{"formula": "Cl₆Cs₂Pu", "sg": "Fm3̄m", "xc": "DFT-HSE06", "calculated least direct gap [eV]": 3.20}
{"formula": "C₁₃H₁₀O₃", "sg": "P1̄", "xc": "DFT-HSE06", "calculated least direct gap [eV]": 3.73, "calculated band gap with spin-orbit coupling [eV]": 3.73}
{"formula": "Li₃Se₆UY₂", "sg": "C2/m", "xc": "DFT-HSE06", "calculated least direct gap [eV]": 1.05}
{"formula": "MoSe₄W", "sg": "Cmm2", "xc": "GW (G₀W₀@r²SCAN)", "calculated least direct gap [eV]": 1.82, "quasiparticle weight at valence top": 0.75, "quasiparticle weight at conduction bottom": 0.76, "calculated band gap with spin-orbit coupling [eV]": 1.37, "calculated least direct gap with spin-orbit coupling [eV]": 1.64, "experiment": "Mo0.5W0.5Se2 (monolayer, P63/mmc): optical gap 1.65 eV (monolayer, 12 K, photoluminescence); MoSe4W (alloy, P63/mmc): smallest direct gap 1.56 eV (optical absorption at room temperature)"}
{"formula": "CeCuF₈Rb₂", "sg": "P1̄", "xc": "DFT-HSE06", "calculated least direct gap [eV]": 3.14}
{"formula": "Rb2NpS3", "sg": "C2/m", "xc": "DFT-HSE06", "calculated least direct gap [eV]": 2.60}
{"formula": "HLiS", "sg": "Ama2", "xc": "DFT-r2SCAN", "calculated least direct gap [eV]": 3.95}
{"formula": "Cl₄Cs₂I₂Pt", "sg": "I4/mmm", "xc": "DFT-HSE06", "calculated least direct gap [eV]": 0.80, "calculated band gap with spin-orbit coupling [eV]": 0.45, "calculated least direct gap with spin-orbit coupling [eV]": 0.69}